According to DFT (r2SCAN), NbNi2ScSn2 in R3m has an atomic volume of 18 Å³ per atom.
According to DFT (PBE), AuErO in R-3m has an atomic volume of 18 Å³ per atom.
According to r²SCAN+rVV10, CsNaSe in P4/nmm has an atomic volume of 33 Å³ per atom. In the lab, it shows a volume of 33.56 Å³/atom (diffraction).
At the DFT (PBE) level, LaAuAs2 in P4/nmm shows an atomic volume of 23 Å³ per atom.
At the rev-vdW-DF2 level, AsS2Sc2Tl in P-3m1 shows an atomic volume of 22 Å³ per atom.
According to r²SCAN+rVV10, Cs2Nb3Cl9 in C2/m has an atomic volume of 28 Å³ per atom.
At the DFT (r2SCAN) level, LaNiOP in P4/nmm shows an atomic volume of 17 Å³ per atom. Experiment gives it a volume of 16.58 Å³/atom (296 K, diffraction).
At the DFT (PBE) level, KN2Nb in I-42d shows an atomic volume of 19 Å³ per atom.